First-principles data

formula	space group	system	method	remark	result	measured
Hg3ZnS2Te2	Amm2, No. 38	-	DFT-HSE06	-	enthalpy of formation -0.34 eV per atom	-
Y2Cl3I3	P-6	-	PET-MAD-S 1.6 (machine-learned potential)	doubtful: it relaxed to a cell whose proportions differ from the given one's by over 8%	lowest optical-branch frequency at the BZ center (negative for an imaginary mode) 38.35 cm⁻¹	-
In4NAs2P	P3m1, No. 156	-	PET-MAD-S 1.6 (machine-learned potential)	-	bulk modulus B0 69 GPa	-
Y4PdZn	P4/mmm, No. 123	-	DFT-PBEsol	-	enthalpy of formation -0.38 eV per atom	-
CaZnSn	P63mc, No. 186	at 0.5 GPa	DFT-HSE06	without LO-TO splitting	ω_max(Γ) 226 cm⁻¹	-
ordered Cs1.5Li1.5P	R-3m, No. 166	on the lattice of Cs3Li3As2	DFT-HSE06	without LO-TO splitting	ω_max(Γ) 490 cm⁻¹	-
ZrV5W2	I4/mmm, No. 139	-	PET-MAD-S 1.6 (machine-learned potential)	-	elastic tensor component C44 41.31 GPa; polycrystalline Poisson's ratio ν (Hill average) 0.375; aggregate compressional wave velocity VP 4.855 km s⁻¹; polycrystalline transverse sound velocity 2.169 km s⁻¹; ΘD (elastic) 294.6 K	-
gamma′-Ni3Al	Pm-3m	+1.6% biaxial strain in the (001) plane	optB86b-vdW+SOC	-	near-Fermi-level density of states (DOS, window half-width ≈ 0.2 eV) 0.944 states/eV per atom; largest atomic spin magnetic moment 0.235 μB; largest absolute orbital contribution to an atom's magnetic moment 0.015 μB	unstrained Ni3Al (cubic Cu3Au type (L1_2), Pm-3m): ordered moment 0.075 μB (for Ni, magnetisation)
Na2Li2ZrO4	C2/m	-	SG4	-	average electron effective mass 0.59 m_e	-
LiAgSO4	I-4	-	revM06	-	calculated direct band gap 7.247 eV	-
Ti4NiAg	P4/mmm	-	PET-OMat-S (machine-learned potential)	-	atomic volume 16.0 Å^3/atom	-
Pb2MnO3	Immm, No. 71	-	HSEsol	not the ground state	near-Fermi-level density of states (DOS, window half-width ≈ 0.2 eV) 0.133 states/eV per atom; degree of spin polarisation around EF 11.44 %; largest atomic spin magnetic moment 3.391 μB	-
TiZrNb2Si2	I4mm	-	DFT-HSE06	-	atomic volume 17.2 Å^3/atom	-
ZrTiTa4Mo6	C2/m, No. 12	at 2.5 GPa	DFT-r2SCAN	without LO-TO splitting	ω_max(Γ) 255 cm⁻¹	-
TaNb2Cu6In3	Cmmm, No. 65	-	PET-OMAD-S (machine-learned potential)	-	lowest optical-branch frequency at the BZ center (negative for an imaginary mode) 62.36 cm⁻¹	-
Ba3Cu2O5	Immm, No. 71	-	CHGNet 0.3.0 (machine-learned potential)	-	atomic volume 16.8 Å^3/atom	-